Crystal & Symmetry & System & Functional & Computed band gap [eV] & measured \\
\hline
InAl$_2$As$_3$ & #119 & - & HSE06@PBE & 1.77 & - \\
tetradymite-type Sb$_2$SeTe$_2$ & #166 & sheet, 1 layer & PBE+D3(BJ) & 0.66 & bulk Sb2SeTe2 (R-3m): band gap 0.34 eV (296 K, optical transmission) \\
MnPtSb & F-43m & (110) surface, 11.0 Å film & DFT-LDA & 0.00 & - \\
MoSeTe & P63mc & - & HSE06@PBE & 1.05 & - \\
ordered Ga$_{0.2}$Al$_{0.8}$As & #82 & - & GW (G₀W₀@PBEsol) & 1.88 & - \\
K$_2$O & #147 & (0001) facet, 18.1 Å film & DFT (PBE) & 0.61 & - \\
WSSe & #164 & sheet, 1 layer & HSE06@PBE & 2.23 & WSSe (P3m1): optical gap 1.9 eV (film, 1 layer, 0 K, photoluminescence) \\
zinc-blende Si$_{0.5}$Ge$_{0.5}$ & #216 & (110) facet, 5.9 Å film, hydrogen-capped & DFT (PBE) & 1.67 & Si0.5Ge0.5 (alloy, amorphous): optical gap 1.45 eV (film, hydrogenated a-Si,Ge:H, about 50 at.% Ge, glow discharge, Tauc plot) \\
HfSiO$_4$ & #14 & (001) facet, 5.0 Å film & DFT (PBEsol) & 3.36 & bulk HfSiO4 (amorphous): band gap 6.0 eV \\
GaAl$_2$ & #15 & (001) facet, 11.5 Å film & MS2 & 0.00 & - \\
Ga$_2$CO & #160 & (11$\bar{2}$0) facet, 4.9 Å film & WC & 0.00 & - \\
NiGaS2Cl2 & - & sheet & DFT-LDA & 0.00 & - \\